Calculated properties

At the HSE06 level, Ca$_2$SnS$_3$ (P$\bar{3}$m1) shows a theoretical band gap of 2.28 eV.
According to HSE06@PBE, rock-salt NaBr (Fm-3m) has a theoretical E$_g$ (direct) of 5.310 eV. When it is measured, the band gap is 7.1 eV.
At the r2SCAN level, SnCd$_3$SeTe$_3$ (R3m) (at the lattice parameters of SnGe$_3$SeTe$_3$) shows a N(E) within ~0.2 eV of E$_F$ of 0.143 states/eV per atom.
At the r²SCAN+D3(BJ) level, Ca$_4$MgZnP$_2$As$_2$ (Cm) (remark: doubtful: it includes the strain energy of another functional's geometry) shows a mixing energy relative to Ca$_2$MgPAs and Ca$_2$ZnPAs in the Cmc21 structure of 4.158 meV per atom.